With GGA-PBEsol, we obtain for Pb3CdSSe3 (R3m) a unit-cell edge length a of 4.202 Å, a cell parameter along the c axis of 40.99 Å, a calculated density of 7.971 g/cc, an average nearest-neighbor distance of 2.931 Å, a shortest Cd–X distance (X in the first shell) of 2.850 Å and a maximum first-shell bond length around cadmium of 2.850 Å. Calculations on Co2IrPd2Si5 (P4mm) (at 3 GPa) with GGA-PBEsol yield a unit-cell edge length a of 2.833 Å, a cell parameter along the c axis of 15.13 Å, a calculated density of 9.074 g/cc, an average nearest-neighbor distance of 2.458 Å, a shortest Pd–X distance (X in the first shell) of 2.588 Å and a maximum first-shell bond length around palladium of 3.071 Å. Calculations on Pd5In3 (Pbam) with GGA-PBE yield a unit-cell edge length a of 5.749 Å, a b lattice parameter of 11.32 Å, a cell parameter along the c axis of 4.244 Å, a calculated density of 10.53 g/cc and an average nearest-neighbor distance of 2.769 Å. In experiments on it, a = 5.6, b = 11.02, c = 4.239 Å (diffraction, on the paper's own axes). With PBE+D3(BJ), we obtain for ordered InSe<sub>0.5</sub>S<sub>0.5</sub> (P3m1) (at a pressure of 4.5 GPa) a unit-cell edge length a of 3.845 Å, a cell parameter along the c axis of 15.52 Å, a calculated density of 5.694 g/cc, an average nearest-neighbor distance of 2.554 Å, a shortest S–X distance (X in the first shell) of 2.506 Å and a maximum first-shell bond length around sulfur of 2.506 Å. With GGA-PBEsol, we obtain for zinc-blende indium(III) arsenide (+1% uniaxial strain parallel to [111]) a unit-cell edge length a of 6.099 Å, a calculated density of 5.557 g/cc, an average nearest-neighbor distance of 2.638 Å, a shortest As–X distance (X in the first shell) of 2.638 Å, a maximum first-shell bond length around arsenic of 2.648 Å and a strain averaged over the two transverse directions of -0.246 %. When unstrained InAs (F-43m) is measured, a = 6.06 Å (300 K) and the density is 5.66 g/cm³ (300 K). With GGA-PBE, we obtain for β-brass (CuZn) (Pm-3m) a unit-cell edge length a of 2.968 Å, a calculated density of 8.187 g/cc and an average nearest-neighbor distance of 2.571 Å. In the lab, it shows a = 2.945 Å (CsCl type) and a density of 8.32 g/cm³ (zhanghengite, calculated from X-ray cell). Calculations on ordered W<sub>0.5</sub>Mo<sub>0.5</sub>O<sub>3</sub> (P2<sub>1</sub>) (biaxially strained by -2% in the (001) plane) with r²SCAN yield a unit-cell edge length a of 3.859 Å, a b lattice parameter of 7.443 Å, a cell parameter along the c axis of 7.699 Å, a calculated density of 5.643 g/cc, an average nearest-neighbor distance of 1.780 Å and a shortest W–X distance (X in the first shell) of 1.769 Å. Calculations on NbWN2Cl2 (Cm) with PBE+D3(BJ) yield a unit-cell edge length a of 11.16 Å, a b lattice parameter of 3.077 Å, a cell parameter along the c axis of 5.334 Å, a calculated density of 6.897 g/cc, an average nearest-neighbor distance of 2.183 Å and an angle between the a and c axes of the conventional cell of 98.94 degrees. With GGA-PBEsol, we obtain for Pb<sub>5</sub>C<sub>4</sub>Ge (R3m) (remark: doubtful: the cells may differ in a second way, such as a distortion that only some of them made, so their differences needn't come from the stated change) a unit-cell edge length a of 3.823 Å and a cell parameter along the c axis of 49.12 Å. Calculations on Na<sub>3</sub>Mn<sub>2</sub>TaO<sub>6</sub> (Fddd) with PBE+U yield a unit-cell edge length a of 6.545 Å, a b lattice parameter of 9.186 Å and a cell parameter along the c axis of 19.08 Å. With GGA-PBE, we obtain for ordered Sn<sub>0.5</sub>Ge<sub>0.5</sub>Se (R-3m) (biaxially strained by -3% in the (11-20) plane) a unit-cell edge length a of 4.063 Å, a cell parameter along the c axis of 19.73 Å, a calculated density of 6.022 g/cc, an average nearest-neighbor distance of 2.807 Å, a shortest Ge–X distance (X in the first shell) of 2.772 Å and a maximum first-shell bond length around germanium of 2.850 Å. Calculations on LaO<sub>2</sub> (Fm-3m) (at a pressure of 4 GPa) with GGA-PBEsol yield a unit-cell edge length a of 5.621 Å, a calculated density of 6.390 g/cc, an average nearest-neighbor distance of 2.434 Å and a mean distance d<sub>avg</sub> of the 8 nearest atoms from the La site of 2.434 Å. Calculations on Mg<sub>4</sub>InFeO<sub>7</sub> (P6<sub>3</sub>/mmc) with PBE+U yield a unit-cell edge length a of 3.359 Å and a cell parameter along the c axis of 32.75 Å. Calculations on Sr<sub>2</sub>TiSnO<sub>6</sub> (P4/mmm) with GGA-PBEsol yield a unit-cell edge length a of 3.989 Å, a cell parameter along the c axis of 7.943 Å, a calculated density of 5.752 g/cc, an average nearest-neighbor distance of 2.123 Å, a shortest Sn–X distance (X in the first shell) of 1.994 Å and a maximum first-shell bond length around tin of 2.057 Å. Calculations on NbW<sub>2</sub>Mo<sub>2</sub> (Cm) (biaxially strained by +3.6% in the (001) plane) with r²SCAN yield a unit-cell edge length a of 13.60 Å, a b lattice parameter of 4.670 Å, a cell parameter along the c axis of 2.682 Å, a calculated density of 12.86 g/cc, an average nearest-neighbor distance of 2.682 Å and a shortest Nb–X distance (X in the first shell) of 2.682 Å. Calculations on In3AlP2Sb2 (R3m) (-1% uniaxial strain along [11-20]) with GGA-PBEsol yield a unit-cell edge length a of 4.307 Å, a cell parameter along the c axis of 42.68 Å, a calculated density of 4.955 g/cc, an average nearest-neighbor distance of 2.605 Å, a shortest Sb–X distance (X in the first shell) of 2.668 Å and a maximum first-shell bond length around antimony of 2.783 Å. Calculations on ZrGeSiO<sub>6</sub> (P2) with r²SCAN yield a unit-cell edge length a of 5.313 Å, a b lattice parameter of 6.124 Å, a cell parameter along the c axis of 5.652 Å, a calculated density of 2.919 g/cc, an average nearest-neighbor distance of 1.693 Å and an angle between the a and c axes of the conventional cell of 117.0 degrees. With GGA-PBE, we obtain for HgSiO<sub>3</sub> (C2/m) (at a pressure of 6 GPa) a unit-cell edge length a of 14.04 Å, a b lattice parameter of 2.801 Å, a cell parameter along the c axis of 5.942 Å, a calculated density of 8.020 g/cc, an average nearest-neighbor distance of 1.832 Å and a shortest Si–X distance (X in the first shell) of 1.705 Å. Calculations on AgInMo2O8 (I-4) with GGA-PBE yield a unit-cell edge length a of 5.165 Å, a cell parameter along the c axis of 11.46 Å, a calculated density of 5.893 g/cc, an average nearest-neighbor distance of 1.897 Å, a shortest O–X distance (X in the first shell) of 1.797 Å and a maximum first-shell bond length around oxygen of 1.798 Å. Calculations on Si<sub>2</sub>GeO<sub>6</sub> (C2) (biaxially strained by +0.75% in the (001) plane) with GGA-PBEsol yield a unit-cell edge length a of 8.723 Å, a b lattice parameter of 4.961 Å, a cell parameter along the c axis of 5.506 Å, a calculated density of 3.134 g/cc, an average nearest-neighbor distance of 1.650 Å and an ε<sub>zz</sub> (z normal to the (001) plane) of -0.292 %. With GGA-PBEsol, we obtain for Na3AuO (Pm-3m) a unit-cell edge length a of 4.545 Å, a calculated density of 4.987 g/cc and an average nearest-neighbor distance of 2.461 Å. With r2SCAN+rVV10, we obtain for ReCl<sub>6</sub> (rhenium(VI) chloride) (R-3) (at a pressure of 6 GPa) a unit-cell edge length a of 5.599 Å, a cell parameter along the c axis of 15.42 Å, a calculated density of 4.747 g/cc, an average nearest-neighbor distance of 2.265 Å, a shortest Re–X distance (X in the first shell) of 2.265 Å and a maximum first-shell bond length around rhenium of 2.265 Å. Calculations on Li<sub>2</sub>N<sub>2</sub>S<sub>3</sub>O<sub>3</sub> (C2) (+1% uniaxial strain parallel to [100]) with LDA yield a unit-cell edge length a of 9.300 Å, a b lattice parameter of 5.103 Å, a cell parameter along the c axis of 6.204 Å, a calculated density of 2.445 g/cc, an average nearest-neighbor distance of 1.529 Å and a shortest Li–X distance (X in the first shell) of 1.989 Å. Calculations on LaRhGe<sub>3</sub> (I4mm) (biaxially strained by -1.5% in the (110) plane) with r²SCAN yield a unit-cell edge length a of 4.434 Å, a cell parameter along the c axis of 9.927 Å, a calculated density of 7.828 g/cc, an average nearest-neighbor distance of 2.572 Å, a shortest La–X distance (X in the first shell) of 3.198 Å and a maximum first-shell bond length around lanthanum of 3.545 Å. Measurements on unstrained LaRhGe3 (I4mm) find a = 4.42, c = 10.046 Å (300 K, neutron powder diffraction). With GGA-PBE, we obtain for NaScHf<sub>2</sub>O<sub>6</sub> (I-42m) (at a pressure of 4 GPa) a unit-cell edge length a of 5.491 Å, a cell parameter along the c axis of 8.214 Å, a calculated density of 6.985 g/cc, an average nearest-neighbor distance of 2.139 Å, a shortest Sc–X distance (X in the first shell) of 2.135 Å and a maximum first-shell bond length around scandium of 2.135 Å. With GGA-PBEsol, we obtain for ordered Cd<sub>0.8</sub>Hg<sub>0.2</sub>Se<sub>0.4</sub>Te<sub>0.6</sub> (Imm2) (biaxially strained by +1% in the (100) plane) a unit-cell edge length a of 4.461 Å, a b lattice parameter of 4.549 Å, a cell parameter along the c axis of 31.67 Å, a calculated density of 6.154 g/cc, an average nearest-neighbor distance of 2.739 Å and a shortest Hg–X distance (X in the first shell) of 2.814 Å. With GGA-PBEsol, we obtain for epsilon-Ag<sub>3</sub>Sn a unit-cell edge length a of 4.786 Å, a b lattice parameter of 5.920 Å, a cell parameter along the c axis of 5.127 Å, a calculated density of 10.11 g/cc, an average nearest-neighbor distance of 2.917 Å and a shortest Sn–X distance (X in the first shell) of 2.942 Å. As measured, Ag3Sn (Pmmn) has a = 4.78, b = 5.968, c = 5.184 Å (diffraction, on the paper's own axes) and a density of 9.93 g/cm³ (Cu3Ti type (oP8)). With r²SCAN, we obtain for ordered Sn<sub>0.5</sub>Ge<sub>0.5</sub> (Imm2) (biaxially strained by +2% in the (010) plane) a unit-cell edge length a of 4.408 Å, a b lattice parameter of 4.280 Å, a cell parameter along the c axis of 31.40 Å, a calculated density of 5.364 g/cc, an average nearest-neighbor distance of 2.643 Å and a shortest Ge–X distance (X in the first shell) of 2.552 Å. With PBE+U, we obtain for Y<sub>2</sub>Ag<sub>2</sub>Mn<sub>3</sub>O<sub>10</sub> (I4/mmm) a unit-cell edge length a of 3.741 Å and a cell parameter along the c axis of 28.40 Å. With GGA-PBEsol, we obtain for Hg4Se3Te (Pmm2) a unit-cell edge length a of 4.413 Å, a b lattice parameter of 8.836 Å, a cell parameter along the c axis of 6.225 Å, a calculated density of 7.981 g/cc and an average nearest-neighbor distance of 2.681 Å. With GGA-PBEsol, we obtain for MoNiSi4 (R-3m) (at 2.5 GPa) a unit-cell edge length a of 3.673 Å, a cell parameter along the c axis of 21.60 Å, a calculated density of 5.270 g/cc and an average nearest-neighbor distance of 2.324 Å. Calculations on RuCoPdNi (Pmmm) (biaxially strained by -3% in the (001) plane) with GGA-PBE yield a unit-cell edge length a of 3.431 Å, a b lattice parameter of 3.661 Å, a cell parameter along the c axis of 4.000 Å, a calculated density of 10.74 g/cc, an average nearest-neighbor distance of 2.509 Å and a shortest Ni–X distance (X in the first shell) of 2.509 Å.